{"compound": "D03 Fe₃Ga", "system": "external pressure of 5 GPa", "method": "DFT (LDA)", "average DOS within approximately ±0.2 eV of the Fermi level [states/eV per atom]": 0.834, "⟨vF⟩ [10⁵ m/s]": 2.470, "spin polarization near the Fermi level [%]": -33.81, "largest local spin magnetic moment μ_spin [Bohr magnetons]": 2.354, "experiment": "Fe3Ga (Fm-3m) at ambient pressure: ordered moment = 2.18 μB (for Fe, 298 K, site D)"}
{"compound": "Hg1 Pb4 S6 Sn1", "space_group": "No. 164", "method": "SevenNet-l3i5 (machine-learned potential)", "remark": "without LO-TO splitting", "ω_max(Γ) [cm⁻¹]": 247}
{"compound": "ordered LiTa₀.₅Nb₀.₅O₃", "space_group": "No. 15", "method": "DFT-PBE", "remark": "doubtful: it includes the strain energy of another functional's geometry", "E_f [eV per atom]": -2.63}
{"compound": "Hf2S3Se", "space_group": "P3m1", "system": "+2.25% shear strain between [0001] and [11-20]", "method": "DFT (LDA)", "orientationally averaged effective hole mass (harmonic average) [m_0]": 0.281}
{"compound": "HfN (hafnium nitride)", "space_group": "No. 187", "method": "DFT-PBE", "average volume per atom [Å^3/atom]": 12.1, "experiment": "HfN (Fm-3m): volume = 11.53 Å³/atom (diffraction)"}
{"compound": "As4 Si3", "space_group": "No. 215", "system": "at the lattice parameters of Ge₃As₄", "method": "DFT (LDA)", "bulk modulus B0 [GPa]": 51}
{"compound": "ScNbO₄ (scandium niobate)", "space_group": "No. 31", "method": "DFT-PBEsol", "average volume per atom [Å^3/atom]": 11.3}
{"compound": "ordered Mg₀.₅Zn₀.₅Lu₂Pd", "space_group": "No. 166", "system": "-1.2% isotropic strain within the (0001) plane", "method": "DFT-PBE", "average DOS within approximately ±0.2 eV of the Fermi level [states/eV per atom]": 0.523, "E_strained − E_unstrained [meV per atom]": 2.461, "average in-plane stress (σxx + σyy)/2 (tensile > 0) [GPa]": -1.580}
{"compound": "Mg2CdZn3O6", "space_group": "P3m1", "system": "-1.2% biaxial strain in the (11-20) plane", "method": "DFT-PBEsol", "calculated bandgap [eV]": 1.36}
{"compound": "WMo3Se8", "space_group": "Pmm2", "method": "PET-MAD-S 1.6+D3(BJ) (machine-learned potential)", "average volume per atom [Å^3/atom]": 20.7}
{"compound": "ordered Sr₀.₂₅Ca₀.₇₅MnO₃", "space_group": "No. 6", "method": "PBE+U", "net magnetization [μB per atom]": 0.60}
{"compound": "B4 V3", "space_group": "No. 71", "system": "+1.6% isotropic strain within the (001) plane", "method": "DFT-PBEsol", "average volume per atom [Å^3/atom]": 8.6, "experiment": "unstrained B4 V3 (Immm): volume = 8.62 Å³/atom (295 K, diffraction)"}